Simulation summary

With r²SCAN0, we obtain for Rh substituting for Ge in rutile GeO$_2$ (substituted fraction x = 1/16) (remark: doubtful) a calculated largest energy gap near the Fermi level of 3.024 eV. Measurements on undoped GeO2 (rutile, P42/mnm) find a band gap of 4.6 eV (single crystal, spectroscopic ellipsometry).
With GGA-PBEsol, we obtain for Pb substituting for Ni in tetragonal PdNiGe [No. 129] (substituted fraction x = 1/8) a density of electronic states g(E) within roughly 0.4 eV on either side of the Fermi level of 0.461 states/eV per atom.
Calculations on Cu substituting for Au in tetragonal MnPd$_9$Au$_2$ [No. 123] (substituted fraction x = 1/4) with r²SCAN (remark: doubtful) yield a spin polarization near the Fermi level of -9.13 % and a total spin moment m$_s$ of the cell of 11.58 Bohr magnetons.
With HSE, we obtain for the (101) tetragonal Mg$_2$Y$_3$Sc surface [No. 123] (slab thickness = 10.4 Å) (remark: doubtful: it includes the strain energy of another functional's geometry) a specific surface energy of 1.1 J/m².
With HSE, we obtain for monoclinic CdAlBiTe [No. 8] a calculated bandgap of 0.6 eV.
With GGA-PBEsol, we obtain for the (10$\bar{1}$1) rhombohedral Co$_3$Ge$_2$ surface [No. 166] (slab thickness = 12.5 Å) an electron work function of 4.6 eV.
Calculations on Ru substituting for Ta in beta-Li$_3$TaO$_4$ (substituted fraction x = 1/4) with HSE yield a lattice parameter along the a axis of 8.431 Å, a lattice parameter b of 8.435 Å, a c lattice constant of 9.276 Å, a mean dopant–neighbour distance over the 6 closest atoms of 1.955 Å and a relative change in volume per atom of -1.337 %.
Calculations on hexagonal Nb$_2$RhAl$_3$ [No. 194] with r²SCAN yield a density of electronic states g(E) within roughly 0.4 eV on either side of the Fermi level of 0.566 states/eV per atom.
Calculations on a (001) thin film of BaMg$_2$Au (film thickness ~13 Å, plane indexed on the ordered lattice, Li replacing the outermost Mg atoms) with r²SCAN yield a density of electronic states g(E) within roughly 0.2 eV on either side of the Fermi level of 0.602 states/eV per atom.
Calculations on CdO [Fm-3m] with MS-PBEl (remark: doubtful: the average over energy may be far from the value at the Fermi level itself, and can even change the other way) yield a density of electronic states g(E) within roughly 0.4 eV on either side of the Fermi level of 0.271 states/eV per atom.
Calculations on Zr substituting for vanadium in cubic Rb$_2$VMnF$_6$ [No. 225] (substituted fraction x = 1/4) with HSE yield a calculated largest energy gap near the Fermi level of 2.521 eV, a total spin moment m$_s$ of the cell of 9 Bohr magnetons and a maximum atom-resolved spin moment of 4.196 Bohr magnetons.
Calculations on As substituting for Te (site 3 of 3) in Mo4S2Se3Te3 [P1] (1 in 6) with r²SCAN+D3(BJ) yield a substitution energy E$_{sub}$ of 0.7 eV.
With r²SCAN, we obtain for a neutral In vacancy defect (site 2 of 2) in tetragonal CaIn$_6$Ga [No. 123] (calculated in a cell of 32 atoms) a density of electronic states g(E) within roughly 0.4 eV on either side of the Fermi level of 0.448 states/eV per atom.
Calculations on Mn substituting for Ge in β-MoGe$_2$ [No. 139] (substituted fraction x = 1/18) with PET-OMat-S (machine-learned potential) yield a substitution energy E$_{sub}$ of 1.0 eV.
With rVV10, we obtain for monoclinic WMoS$_2$Te$_2$ [No. 6] an E$_f$ of -0.5 eV per atom.
Calculations on Br substituting for O in tetragonal GdVO$_4$ [No. 141] (substituted fraction x = 1/24) with HSE yield a calculated energy of the lowest unoccupied state relative to the highest occupied state of 2.462 eV, a total spin moment m$_s$ of the cell of 43 Bohr magnetons and a maximum atom-resolved spin moment of 6.946 Bohr magnetons.
With Stillinger-Weber (force field), we obtain for Zn4SeS2Te [I-4] a G$_H$ of 34.96 GPa, a Hill-averaged Young's modulus of 91.78 GPa, a maximum zone-centre vibrational frequency of the computational cell of 436.4 cm⁻¹, an alloy formation enthalpy from the I$\bar{4}$2m parent compounds Zn$_4$Se$_3$Te and Zn$_4$S$_3$Te of -0.060 meV/atom, a Poisson's ratio from the Hill-averaged bulk and shear moduli of 0.313 and a longitudinal wave velocity of the polycrystalline aggregate of 5.148 km/s.
With MACE-MPA-0 (machine-learned potential), we obtain for a neutral Pt-on-Co antisite in monoclinic Co$_2$PtCu$_{12}$Al [No. 12] (32-atom cell, chemical potentials of the pure elements) a defect formation enthalpy ΔH$_f$ of -1.1 eV.
With HSE, we obtain for the (010) surface of Ca6Zn5Ga [Cmmm] (7.6 Å film) (remark: doubtful: it includes the strain energy of another functional's geometry) a specific surface energy of 0.7 J/m².
With SevenNet-l3i5 (machine-learned potential), we obtain for Cs2Ag4BrCl5 [Amm2] an atomic volume of 34 A^3/atom.
With HSE, we obtain for a neutral C interstitial in CaScSe2 [P4/nmm] (32-atom cell) a density of electronic states g(E) within roughly 0.4 eV on either side of the Fermi level of 0.232 states/eV per atom.
With rVV10, we obtain for a neutral Pt vacancy (site 2 of 3) in Pt5PdTe12 [C2/m] (36-atom cell) a density of electronic states g(E) within roughly 0.4 eV on either side of the Fermi level of 0.457 states/eV per atom.
Calculations on Y5Cu4Ga [P4/mmm] with r²SCAN yield a density of electronic states g(E) within roughly 0.4 eV on either side of the Fermi level of 0.639 states/eV per atom.
Calculations on the (110) tetragonal VRuGa surface [No. 107] (slab thickness = 10.6 Å) with SG4 yield an electron work function of 4.6 eV.